Computed values

Within PBEsol, BaSrTe2 (barium strontium telluride) (space group R-3m, rhombohedral) (ε_[11-20] = +1.5%, uniaxial) is found to have a volume of 39 Å³/atom.
Within r²SCAN, Co3Ga2Ge (cobalt gallium germanide) (space group Cmmm, orthorhombic) (+2.4% [100]/[001] shear strain) (remark: without LO-TO splitting) is found to have a maximum zone-center phonon frequency (no LO-TO splitting) of 269 cm⁻¹.
cesium nitrate (space group Pmmn, orthorhombic) (+1% (100) biaxial strain) was studied in PBEsol, where its strain energy equals 0.488 meV per atom and its mean in-plane stress σ_∥ (positive = tensile) equals 0.436 GPa.
Au9InSb2 (gold indium antimonide) (space group P-3m1, trigonal) was studied in MACE-MPA-0 (machine-learned potential), where its bulk modulus equals 102 GPa.
Within TM, NbRu intermetallic (space group Pmmn, orthorhombic) is found to have a volume of 16 Å³/atom. When NbRu (P4/mmm) is measured, the volume is 15.21 Å³/atom (diffraction).
Within r²SCAN, CuSnBi intermetallic (space group P63mc, hexagonal) is found to have a mass per unit volume of 8.736 g/cc, an average distance from each atom to its closest neighbor of 2.711 Å, a lattice parameter along the a axis of 4.341 Å, a c-axis lattice parameter of 9.113 Å and a mean Sn-site bond distance (CN = 3) of 2.655 Å.
Ti3Fe intermetallic (space group Immm, orthorhombic) was studied in r²SCAN, where its volume equals 15 Å³/atom.
CaZrPbO5 (calcium zirconium lead oxide) (space group P-1, triclinic) was studied in DD-RSH-CAM+SOC, where its calculated smallest valence-to-conduction band gap at the same k-point equals 4.245 eV.
W5TaAl2 intermetallic (space group P-4m2, tetragonal) was studied in PBEsol, where its density of states within about 0.2 eV of the Fermi energy equals 0.302 states/eV per atom, its Hill-averaged shear modulus G_H equals 143.5 GPa, its Hill-averaged Young's modulus equals 362.5 GPa, its C11 equals 513.5 GPa, its C12 equals 127.0 GPa and its C13 equals 130.3 GPa.
Within HSE06, MoSi2-type Zr2Pd (space group I4/mmm) (+4.5% shear strain between [110] and [001]) is found to have a calculated electronic band gap of 0.0 eV.
YLu3Zr2P6 (space group Amm2) (-0.75% biaxial strain in the (010) plane) was studied in r²SCAN+SOC, where its density of states within about 0.4 eV of the Fermi energy equals 0.251 states/eV per atom.
Y2Si3N6 (space group C2/m, monoclinic) was studied in PBEsol, where its formation energy per atom equals -1.2 eV/atom.
Within WC, MnAlSn intermetallic (space group I4mm, tetragonal) is found to have a volume of 15 Å³/atom.
Within PET-OMat-S (machine-learned potential), MoCo2 intermetallic (space group Immm, orthorhombic) (+1% (001) biaxial strain) is found to have a strain energy of 3.218 meV per atom and a mean in-plane stress σ_∥ (positive = tensile) of 4.120 GPa.
Within HSE06, Ba2CuO2F2 (space group I4/mmm) is found to have a C33 of 133.2 GPa, a C44 of 25.80 GPa, a Poisson's ratio (Hill) of 0.300, a v_L (polycrystal) of 4.738 km s⁻¹, a transverse wave speed c_T in a polycrystalline solid of 2.532 km s⁻¹ and a Θ_D (elastic) of 333.8 K.
D019 WCo3 (+1.5% (10-10) biaxial strain) was studied in PBEsol, where its lowest q = 0 optical phonon frequency ν_opt (minus sign if imaginary) equals 104.0 cm⁻¹.